Simulation summary

With r2SCAN, we obtain for Pb2HfTiO6 [P4mm] (remark: doubtful) a unit-cell parameter c of 4.210 angstrom and a min. NN distance for Pb of 2.543 angstrom.
With PBE, we obtain for PtNiSi2 [Pmn21] (at 6 GPa) a DOS within ~0.2 eV of E_F of 0.285 states/eV per atom.
Calculations on ZrO2 [No. 137] (biaxial ε_∥ = -3%, (110) plane) with PET-OMat-S (machine-learned potential) yield an average volume per atom of 11.0 Å^3/atom. Measurements on unstrained ZrO2 (P42/nmc) find a volume of 11.16 Å³/atom (diffraction).
With r2SCAN, we obtain for InGaS3 [No. 161] (biaxial ε_∥ = -3%, (0001) plane) a computed band gap of 0.90 eV. Experiment gives unstrained InGaS3 (P61) a band gap of 2.73 eV (imaging spectroscopic ellipsometry).
Calculations on LiBiO3 [No. 148] with optB88-vdW yield a reciprocal of the direction-averaged inverse hole effective mass of 3.275 m_0.
Calculations on PbMgSeTe [No. 156] with PBE0@PBE yield a computed lowest direct band-gap energy E_dir of 3.072 eV.
Calculations on TiSi [No. 65] with PBEsol yield a DOS within ~0.2 eV of E_F of 0.566 states/eV per atom, a ⟨v_F⟩ of 4.451 10⁵ m/s, a Voigt–Reuss–Hill shear modulus of 58.15 GPa, a modulus of elasticity (Hill average) of 153.7 GPa, a ν_H of 0.322 and a polycrystalline P-wave velocity of 7.034 km s⁻¹. Measurements on TiSi (Pnma) find a Young's modulus of 214.84 GPa.
Calculations on NbMoO5 [No. 38] with PBE (remark: doubtful) yield a magnetic moment per atom of 0.09 Bohr magnetons per atom.